Computed values

formula  symmetry  case  method  remark  result  experiment
trigonal Ga$_2$AlAs$_3$  P3m1, #156  -  PBEsol  doubtful  mean electronic relative permittivity 13.27  -
zincblende aluminum nitride  -  -  LDA  -  mean electronic relative permittivity 4.578; long-wavelength refractive index (mean over directions) 2.139; birefringence (extraordinary less ordinary index) 0.000  electronic permittivity = 4.2 (zinc blende); AlN (phase not stated): refractive index = 2.2 (visible light)
orthorhombic In$_2$AlGaP$_3$As  Pmm2, #25  -  PBE  doubtful  mean electronic relative permittivity 10.98; long-wavelength refractive index (mean over directions) 3.313  -
Al3As2Sb  Imm2  +0.8% uniaxial strain along [100]  PBEsol  doubtful  mean electronic relative permittivity 10.62  -
layered α-lithium aluminum oxide  -  -  LDA  -  mean electronic relative permittivity 3.115; long-wavelength refractive index (mean over directions) 1.765; birefringence (extraordinary less ordinary index) -0.054  LiAlO2 (orthorhombic, Pna21): refractive index = 1.615 (at 589 nm, greatest principal value)
4H-silicon carbide  -  -  PBE+D3(BJ)  -  mean electronic relative permittivity 7.104; long-wavelength refractive index (mean over directions) 2.665; birefringence (extraordinary less ordinary index) 0.055  electronic permittivity = 6.56 (4H, in the basal plane), refractive index = 2.6 (4H); SiC (4-layer polytype, P63mc): size of the birefringence = 0.0543 (doped, at 584 nm, interference fringes in a prism)
hexagonal TiSiC$_2$  P6$_3$mc, #186  +0.8% biaxial strain in the (11-20) plane  PBE  doubtful  mean electronic relative permittivity 12.83; long-wavelength refractive index (mean over directions) 3.581  -
orthorhombic In$_2$Al$_3$P$_5$  Imm2, #44  -  PBEsol  doubtful  mean electronic relative permittivity 9.269  -
trigonal Ga$_6$PAs$_5$  P3m1, #156  -  PBEsol  doubtful  mean electronic relative permittivity 15.48; long-wavelength refractive index (mean over directions) 3.935  -
orthorhombic Na$_2$NiO$_2$  Cmc2$_1$, #36  -  PBE  doubtful  mean electronic relative permittivity 4.639; long-wavelength refractive index (mean over directions) 2.154  -
rutile (titanium dioxide)  -  +1% biaxial strain in the (001) plane  r2SCAN  -  mean electronic relative permittivity 6.952; long-wavelength refractive index (mean over directions) 2.637; birefringence (extraordinary less ordinary index) 0.259  unstrained TiO2 (rutile, P42/mnm): electronic permittivity = 7.33 (low temperature), refractive index = 2.616 (at 589 nm, lower of two principal indices), size of the birefringence = 0.287 (visible)
wurtzite cadmium sulphide  -  -  PBE  doubtful  mean electronic relative permittivity 6.093; long-wavelength refractive index (mean over directions) 2.468  electronic permittivity = 5.32, refractive index = 2.529 (wurtzite)